DFT results

Within r2SCAN, orthorhombic BaSi2 (Pnma) (+2.4% biaxial strain in the (100) plane) is found to have a volume of 30.3 Å^3/atom. Measurements on unstrained BaSi2 (Pnma) find a volume of 29.03 Å³/atom (diffraction).
Ni6Ga2Al (No. 12) was studied in r2SCAN, where its volume equals 11.4 Å^3/atom.
Co3Pd (No. 194) (ISPIN = 1) was studied in PBEsol, where its volume equals 11.2 Å^3/atom.
C20H18 (No. 5) was studied in r2SCAN+D3(BJ), where its volume equals 8.7 Å^3/atom. Measurements on it find a volume of 9.16 Å³/atom (130 K, diffraction).
Within rev-vdW-DF2, Al3Se4 (No. 166) is found to have a volume of 21.3 Å^3/atom.
LiZnCdGaSe4 (No. 82) was studied in PET-OMat-S (machine-learned potential), where its volume equals 25.3 Å^3/atom.
chalcopyrite CuInS2 (I-42d) was studied in HSE06, where its volume equals 21.5 Å^3/atom. Experiment gives CuInS2 (I-42d) a volume of 21.04 Å³/atom (diffraction).
beta-MoB (ε_[010] = +0.8%, uniaxial) was studied in HSE06, where its volume equals 10.2 Å^3/atom. Measurements on unstrained MoB (I41/amd) find a volume of 10.23 Å³/atom (diffraction).
Within MACE-MPA-0 (machine-learned potential), AuPbBi (No. 70) is found to have a volume of 26.9 Å^3/atom.
Within rev-vdW-DF2, ordered Ta0.5Nb0.5W3 (No. 123) is found to have a volume of 16.3 Å^3/atom.
C8H7BrO2Ru (P-1) (at 2 GPa) was studied in r2SCAN+D3(BJ), where its volume equals 10.4 Å^3/atom. In experiments on C8H7BrO2Ru (P-1) at ambient pressure, the volume is 12.71 Å³/atom (298 K, diffraction).
Within PET-MAD-S 1.6 (machine-learned potential), Y2Ni2CGe2 (No. 12) (at a pressure of 16 GPa) is found to have a volume of 14.4 Å^3/atom.
Within CHGNet 0.3.0 (machine-learned potential), Co2IrNi3Ga2 (P-4m2) (+1.5% biaxial strain in the (001) plane) (remark: doubtful: it relaxed to a cell whose proportions differ from the given one's by over 8%) is found to have a volume of 12.0 Å^3/atom.
Within PET-OMat-S (machine-learned potential), BaSrPbF6 (No. 44) is found to have a volume of 18.4 Å^3/atom.
Within SevenNet-0 (machine-learned potential), Sr2Au3AlGe4 (No. 115) (ε_[001] = +0.8%, uniaxial) is found to have a volume of 22.0 Å^3/atom.
C18H16S2 (No. 14) was studied in r2SCAN+D3(BJ), where its volume equals 9.8 Å^3/atom. Experiment gives it a volume of 10.58 Å³/atom (300 K, diffraction).